Calculated properties

Formula & Space group & System & Method & Remark & Result & measured \\
\hline
Y2Sc3N5 & R-3m & -4.5% biaxial strain in the (0001) plane, other dimensions held & PET-OMat-S (machine-learned potential) & - & E_strain 78.80 meV/atom; mean biaxial stress (tension positive) -24.08 GPa & - \\
B₂NP & P6̄m2, No. 187 & - & rev-vdW-DF2 & - & bulk modulus 89 GPa & - \\
Sn2HfZrO6 & P4/mmm & - & PBEsol & doubtful & me* 0.24 m_e & - \\
CuPt-ordered Ga2AsSb & R3m & - & PBEsol & - & unit cell dimension a 4.167 Å; lattice parameter c 20.44 Å; volumetric mass density 5.447 g cm⁻³; mean nearest-neighbour (NN) spacing 2.503 Å; shortest As–neighbor distance in the first coordination shell 2.450 Å; d_max from As to its first coordination shell 2.522 Å & - \\
h-MgO & - & P = 12 GPa & LDA & without LO-TO splitting & top zone-centre optical mode 619 cm^-1 & MgO (rocksalt, Fm-3m) at ambient pressure: highest zone-centre phonon 396.5 cm⁻¹ (single crystal, 295 K, infrared reflectance) \\
Li6CoMnN4 & I222 & +1.5% biaxial strain in the (001) plane & r2SCAN+rVV10 & doubtful & density of states within about 0.4 eV of the Fermi energy 0.411 states/eV per atom & - \\
HoFe2Sn2 & I4/mmm & - & MACE-MPA-0 (machine-learned potential) & - & average volume per atom 19.7 A^3/atom & - \\
theta-CuGa₂ & - & +0.5% uniaxial deformation along [110] & LDA & - & average volume per atom 14.7 A^3/atom & unstrained CuGa2 (P4/mmm): volume 15.59 Å³/atom (diffraction) \\
SnGeO2 & P21/m & - & rev-vdW-DF2 & - & volumetric mass density 5.057 g cm⁻³; mean nearest-neighbour (NN) spacing 2.008 Å; unit cell dimension a 4.242 Å; lattice parameter b 3.201 Å; lattice parameter c 10.81 Å; interaxial angle β in the conventional cell 92.60 ° & - \\
Si2GeO6 & C2 & -3% biaxial strain in the (001) plane & PBEsol & - & unit cell dimension a 8.396 Å; lattice parameter b 4.774 Å; lattice parameter c 5.585 Å; volumetric mass density 3.335 g cm⁻³; mean nearest-neighbour (NN) spacing 1.649 Å; shortest Ge–neighbor distance in the first coordination shell 1.756 Å & - \\
Al₅PAs₄ & R3m, No. 160 & under biaxial strain of -0.5% in the (0001) plane & PBEsol & - & static relative permittivity 11.3 & - \\
Ba₂BiNbO₆ & Amm2, No. 38 & - & r2SCAN+rVV10 & - & calculated electronic band gap 0.43 eV & Ba2BiNbO6 (double perovskite, R-3): band gap 2.8 eV (film, 300 K, UV-vis-NIR absorption) \\
CuMnSb & I4̄m2, No. 119 & +3% strain along the [110] axis, no transverse cell relaxation & PBEsol & - & density of states within about 0.4 eV of the Fermi energy 0.392 states/eV per atom; maximum atom-resolved spin moment 3.882 μ_B; E_strain 5.122 meV/atom; uniaxial normal stress (compression negative) 3.178 GPa & unstrained CuMnSb (F-43m): ordered moment 3.8 μB (single crystal, for Mn, single-crystal neutron diffraction at low temperature) \\
La₂TiRuO₆ & P4/mmm, No. 123 & - & PBEsol & - & density of states within about 0.2 eV of the Fermi energy 0.275 states/eV per atom & - \\
Ti₆AlSiC₄ & P6̄m2, No. 187 & - & r2SCAN & doubtful: it includes the strain energy of another functional's geometry & formation enthalpy -0.94 eV/atom & - \\
InGaBi₂ & P4/mmm, No. 123 & +4.5% biaxial (001) strain at constant perpendicular cell length & PBE & - & mean nearest-neighbour (NN) spacing 3.367 Å; shortest Bi–neighbor distance in the first coordination shell 3.298 Å; d_max from Bi to its first coordination shell 4.215 Å & - \\
In2GaSe2S & Cm & - & PBE+D3(BJ) & - & calculated electronic band gap 0.63 eV & - \\
In₃GaP₄ & P4̄m2, No. 115 & - & GFN1-xTB (tight binding) & - & average volume per atom 25.3 A^3/atom & - \\
Li4PH & I41/a & - & LDA & - & me* 0.33 m_e & - \\
PdZnAl₆ & Pmmm, No. 47 & -2% uniaxial deformation along [100] & PBEsol & - & unit cell dimension a 2.803 Å; lattice parameter b 5.640 Å; lattice parameter c 7.760 Å; volumetric mass density 4.516 g cm⁻³; mean nearest-neighbour (NN) spacing 2.710 Å; shortest Pd–neighbor distance in the first coordination shell 2.676 Å & - \\
CuPt-ordered InGaP₂ & - & - & r2SCAN & doubtful: it includes the strain energy of another functional's geometry & formation enthalpy -0.40 eV/atom & - \\
GaAl₂Sb₃ & P3m1, No. 156 & under biaxial strain of +1.6% in the (101̄0) plane & PBEsol & - & E_strain 4.725 meV/atom; mean biaxial stress (tension positive) 1.629 GPa & - \\
MoSeTe & P3̄m1, No. 164 & under biaxial strain of +2.4% in the (0001) plane & rev-vdW-DF2 & - & hole effective mass (harmonic mean over directions) 0.928 m_e; E_strain 13.51 meV/atom; mean biaxial stress (tension positive) 3.904 GPa & - \\
Sc₂AlN₃ & Immm, No. 71 & - & PBEsol & - & bulk modulus 222 GPa & - \\
TaN & P6₃/mmc, No. 194 & - & PBE & - & density of states within about 0.2 eV of the Fermi energy 0.170 states/eV per atom; ⟨vF⟩ 4.044 10⁵ m/s & - \\
Mg₄GeSiO₈ & F4̄3m, No. 216 & - & rigid-ion Morse (force field) & - & longitudinal sound speed in the polycrystalline material 8.729 km s⁻¹; vt (polycrystal) 4.816 km s⁻¹; Debye characteristic temperature from elastic data 740.6 K & - \\
Al₂B₄N₅P & P3m1, No. 156 & P = 1.5 GPa & r2SCAN+D3(BJ) & - & average volume per atom 11.5 A^3/atom & - \\
Mg5CdO6 & C2/m & - & HSE06@PBE & - & calculated electronic band gap 4.55 eV & - \\
KYSn₂O₆ & Amm2, No. 38 & P = 2.5 GPa & r2SCAN & - & calculated electronic band gap 2.44 eV & - \\
MoOS & F4̄3m, No. 216 & - & PBE & - & calculated electronic band gap 0.32 eV & - \\
ZrTiO₄ & C2/m, No. 12 & - & MACE-MPA-0 (machine-learned potential) & - & lowest zone-centre optic mode frequency (negative when imaginary) 74.73 cm^-1 & - \\
rutile MgF₂ & P4₂/mnm, No. 136 & under biaxial strain of -3.6% in the (001) plane & PBE+D3 & - & lowest zone-centre optic mode frequency (negative when imaginary) -57.39 cm^-1 & - \\